Simulation summary

1. monoclinic PtMo2NbTe8 (No. 10): LDA DOS within ~0.4 eV of E_F 0.707 states/eV per atom
2. orthorhombic GeH3BrClF (No. 62): r²SCAN+rVV10 (remark: doubtful: the result may have an error that comes from the set-up or the analysis) effective mass of electrons 2.52 mₑ
3. Mo5Co (C2/m): PBEsol formation enthalpy 0.26 eV per atom
4. rhombohedral CoFe (No. 166): rMS-RPBEl calculated energy gap 0.00 eV [experiment: CoFe (phase not stated): band gap 0 eV (metallic, no gap)]
5. tetragonal WCo2Si3 (No. 115), (001)-plane biaxial strain: -0.8%: HSE06 calculated energy gap 0.54 eV
6. cubic AlAuPdHf (No. 216): HSE06 elastic tensor component C44 24.12 GPa, Poisson's ratio (Hill) 0.447, longitudinal sound speed in the polycrystalline material 3.852 km/s, v_t (polycrystal) 1.197 km/s, Debye temperature from elastic wave velocities 157.7 K
7. monoclinic NiTaSi3 (No. 10): PBEsol formation enthalpy -0.26 eV per atom
8. monoclinic NbLaBa2O6 (No. 12): HSE06 (remark: doubtful: it includes the strain energy of another functional's geometry) formation enthalpy -3.18 eV per atom
9. trigonal Cd5PbS4Se2 (No. 156): r2SCAN cell volume per atom 27.9 Å3/atom
10. Hg8Se3Te5 (P3m1): r2SCAN calculated density 7.708 g/cm^3, average nearest-neighbor distance 2.756 angstrom, lattice parameter a 4.549 angstrom, cell parameter along the c axis 29.81 angstrom, average Hg-site bond length (4 nearest neighbors) 2.790 angstrom
11. orthorhombic ZnAl2N (No. 63): r2SCAN calculated density 4.659 g/cm^3, average nearest-neighbor distance 2.133 angstrom, lattice parameter a 2.927 angstrom, b 15.26 angstrom, cell parameter along the c axis 4.256 angstrom, average first-shell bond length around the Al site 2.132 angstrom
12. orthorhombic NiPtCoFe (No. 47): EAM (force field) cell volume per atom 11.7 Å3/atom
13. tetragonal AlIr5 (No. 123): PET-OMat-S (machine-learned potential) cell volume per atom 14.9 Å3/atom
14. monoclinic indium disilicate (No. 12), uniaxially strained by -1.6% along [001]: HSE06 lattice parameter a 6.664 angstrom, b 8.710 angstrom, cell parameter along the c axis 4.642 angstrom, calculated density 5.028 g/cm^3, average nearest-neighbor distance 1.713 angstrom, shortest center-to-vertex distance in the Si coordination polyhedron 1.608 angstrom [experiment: In2Si2O7 (C2/m): a = 6.626, b = 8.604, c = 4.707 Å (single crystal, 300 K, single-crystal X-ray diffraction, on the paper's own axes); unstrained In2Si2O7 (C2/m): density 5112 kg/m³]
15. rhombohedral nickel(II) oxide (No. 166): PBEsol+DMFT largest screened d-shell local moment in the paramagnetic phase 1.878 μ_B, largest equal-time local magnetic moment of any d shell 1.908 μ_B
16. triclinic Mo2MgCaN6 (No. 1), (010)-plane biaxial strain: +1%: HSE06@PBE calculated direct gap E_g,dir 1.154 eV
17. monoclinic Pd2Co3Ni2 (No. 12): EAM (force field) cell volume per atom 12.3 Å3/atom
18. Ba2BiI (P4/mmm): WC DOS within ~0.2 eV of E_F 0.131 states/eV per atom, shear modulus (VRH average) 13.13 GPa, aggregate Young's modulus Y (VRH) 34.45 GPa, elastic tensor component C11 43.96 GPa, elastic tensor component C12 32.89 GPa, elastic tensor component C13 6.33 GPa
19. triclinic C4H4Br2 (No. 2), lattice fixed to that of C4H4I2: MS-PBEl (remark: doubtful) m_h* (harmonic average over directions) 4.562 mₑ
20. CuSbF6 (R-3): r²SCAN+D3(BJ) magnetic moment 0.01 μB per atom
21. MgMo5Te8 (F-43m): AM05 formation enthalpy 0.14 eV per atom
22. Mo6Co (R-3m), at 1.5 GPa: r2SCAN magnetic moment 0.36 μB per atom
23. trigonal In5SbTe9 (No. 157): optB88-vdW (remark: doubtful: it includes the strain energy of another functional's geometry) formation enthalpy -0.21 eV per atom
24. orthorhombic Zn5Ag (No. 65), (001)-plane biaxial strain: +1.2%: PBEsol (remark: doubtful) energy relative to the unstrained structure 1.167 meV/atom
25. rhombohedral Be2CdS2Se (No. 160): PET-OMAD-S (machine-learned potential) elastic tensor component C44 27.12 GPa, Poisson's ratio (Hill) 0.303, longitudinal sound speed in the polycrystalline material 5.162 km/s, v_t (polycrystal) 2.743 km/s, Debye temperature from elastic wave velocities 347.2 K
26. monoclinic Cd3Se2S (No. 6): PBEsol formation enthalpy -0.57 eV per atom
27. B1 tantalum monocarbide, (111)-plane biaxial strain: -1.2%: PET-OMat-S (machine-learned potential) cell volume per atom 11.1 Å3/atom [experiment: unstrained TaC (Fm-3m): volume 11.04 Å³/atom (diffraction)]
28. rhombohedral WBi6O12 (No. 148): HSE06 cell volume per atom 15.6 Å3/atom
29. monoclinic C14H20CuF12N2O2 (No. 13): DD-RSH-CAM magnetic moment 0.02 μB per atom
30. tetragonal Rh2ScLuTe2 (No. 115): LDA formation enthalpy -1.12 eV per atom
31. trigonal RuNiAl3 (No. 156): PBEsol frequency of the lowest Γ-point optical mode (negative values denote imaginary frequencies) 190.1 cm⁻¹
32. SrZrO3 (Cmcm), at 2.5 GPa: PBEsol effective mass of electrons 0.60 mₑ